First-principles data

Q: What does GGA-PBEsol give for triclinic Sc2W2BC2 in No. 1 (+1.6% biaxial strain parallel to (001), zero out-of-plane strain)?
A: The computed bandgap energy is 0.00 eV.

Q: What does mBEEF give for monoclinic HfMoSn2Se8 in No. 12?
A: The computed bandgap energy is 0.00 eV.

Q: What does HSE give for AlGeNO2 in Imma?
A: The computed bandgap energy is 0.88 eV.

Q: What does mBJ give for BiPO4 in I41/amd?
A: The computed bandgap energy is 5.76 eV.
When BiPO4 (P21/c) is measured, the optical gap is 3.8 eV (from a Tauc plot for an indirect gap, at an unstated temperature, by diffuse reflectance, on a powder).